Simulation summary

Crystal & Space group & System & Method & Remark & Result & lab value \\
\hline
Nb2Ir3Ru3 & P-3m1, no. 164 & - & vdW-DF-C09 & - & DOS near EF (about ±0.4 eV) 0.979 states/eV per atom & - \\
Cu4AgSn & C2/m, no. 12 & - & DFT-PBEsol & - & formation energy per atom 0.04 eV/atom & - \\
WCo4NiSi9 & R3m, no. 160 & -3.6% uniaxial deformation along [1-100], cell otherwise fixed & DFT-HSE06 & - & computed bandgap energy 0.00 eV & - \\
Rb2Sb2TeSe3 & P1, no. 1 & - & PBEsol+D3(BJ) & doubtful: it includes the strain energy of another functional's geometry & formation energy per atom -0.54 eV/atom & - \\
NiCuAl4 & C2/m, no. 12 & - & DFT (LDA) & - & DOS near EF (about ±0.2 eV) 0.400 states/eV per atom & - \\
TiClI3 & P6_3mc, no. 186 & - & DFT (LDA) & - & average volume per atom 36.2 Å³ per atom & - \\
ZrPo & P6_3/mmc, no. 194 & ε_[1-100] = +1.5%, uniaxial & PBEsol+SOC & - & DOS near EF (about ±0.2 eV) 0.333 states/eV per atom; strain energy 1.425 meV atom⁻¹; applied uniaxial stress (σ > 0 for tension) 1.237 GPa & - \\
W2Ir3Co3 & P-6m2, no. 187 & - & PET-OMat-S (machine-learned potential) & - & incompressibility 297 GPa & - \\
Ba3SrNb2O9 & P-3m1, no. 164 & ε_[11-20] = +2.4%, uniaxial & r2SCAN+rVV10 & - & computed bandgap energy 3.21 eV & - \\
C10H14O4Pt & P-1, no. 2 & P = 1.5 GPa & mBJ & - & average electron effective mass 3.83 m_e & - \\
NbGe2O6 & P-31m, no. 162 & - & DFT-r2SCAN & - & formation energy per atom -2.11 eV/atom & - \\
Mg4Ti4FeRu3Ni4 & P-43m, no. 215 & - & DFT-r2SCAN & - & DOS near EF (about ±0.4 eV) 0.410 states/eV per atom & - \\
VBr3 & C2/m, no. 12 & AFM stacking of FM (100) layers & r2SCAN+D3(BJ) & - & mass density 4.378 g/cm^3 & VBr3 (BiI3 type, R-3): density 4.2 g/cm³ (298 K, pycnometer) \\
WMoCo & Imm2, no. 44 & - & DFT-PBEsol & - & average volume per atom 13.9 Å³ per atom & - \\
phenanthrene (C14H10) & - & P = 6 GPa & optB88-vdW & - & average volume per atom 7.5 Å³ per atom & C14H10 (P21) at ambient pressure: volume 10.09 Å³/atom (diffraction) \\
Ti4WIn3 & P4/mmm, no. 123 & - & DFT-PBEsol & - & DOS near EF (about ±0.2 eV) 0.815 states/eV per atom & - \\
Sc2FeAlC & P4/mmm, no. 123 & - & DFT-HSE06 & - & average volume per atom 14.8 Å³ per atom & - \\
Ca3PSb & Pmmn, no. 59 & - & HSE06+BSE & - & median energy of optical excitations 3.266 eV & - \\
Co8Al & I4/mmm, no. 139 & - & PET-OMat-S (machine-learned potential) & - & modulus of rigidity (Hill average) 84.19 GPa; polycrystalline Young's modulus (Hill) 215.8 GPa; elastic stiffness constant C11 298.1 GPa; elastic stiffness constant C12 70.07 GPa; elastic stiffness constant C13 129.3 GPa; elastic stiffness constant C33 230.5 GPa & - \\
MgMoF6 & P-31c & - & DFT-HSE06 & - & lattice constant a 5.068 Å; cell parameter along the c axis 9.518 Å; mass density 3.674 g/cm^3; average nearest-neighbor distance 1.959 Å; min. F–1NN distance 1.953 Å; maximum distance from F to its first-shell neighbors 2.001 Å & - \\
AuRhO2 & R-3m, no. 166 & - & BLYP & - & average electron effective mass 0.49 m_e & - \\
Sc2Ag & I4/mmm, no. 139 & - & DFT-r2SCAN & - & DOS near EF (about ±0.2 eV) 1.723 states/eV per atom; average electron speed at the Fermi level 2.241 10⁵ m/s & - \\
Ga6P2BiSb3 & P3m1, no. 156 & - & SevenNet-0 (machine-learned potential) & - & elastic stiffness constant C44 15.41 GPa; isotropic Poisson ratio (VRH) 0.334; aggregate compressional wave velocity VP 3.469 km/s; transverse acoustic velocity vT in polycrystalline form 1.732 km/s; Debye temperature from elastic constants 192.2 K & - \\
TaMoCN & P3m1, no. 156 & +1% isotropic strain within the (0001) plane & DFT-r2SCAN & - & lattice strain perpendicular to the (0001) planes -0.454 % & - \\